DFT results

| Compound | Symmetry | Functional | Result | measured |
|---|---|---|---|---|
| CuAl2AsTe2 | I-4m2 | TASK | hole effective mass (harmonic mean over directions) 0.412 m_0 | - |
| BaRh2Zn | R-3m | GGA-PBEsol | mean density of states in a window of roughly ±0.2 eV centred on E_F 0.665 states/eV per atom; avg. Fermi velocity v_F 2.178 10⁵ m/s; G_H 30.19 GPa; Hill Young's modulus E_H 80.49 GPa; elastic stiffness constant C11 199.8 GPa; elastic stiffness constant C12 84.97 GPa | - |
| ScSn2TaO6 | Amm2 | RS-DDH | calculated E_g (direct) 3.743 eV | - |
| SiO2 | C222_1 | r²SCAN | average volume per atom 15 Å³/atom | volume 15.08 Å³/atom (diffraction) |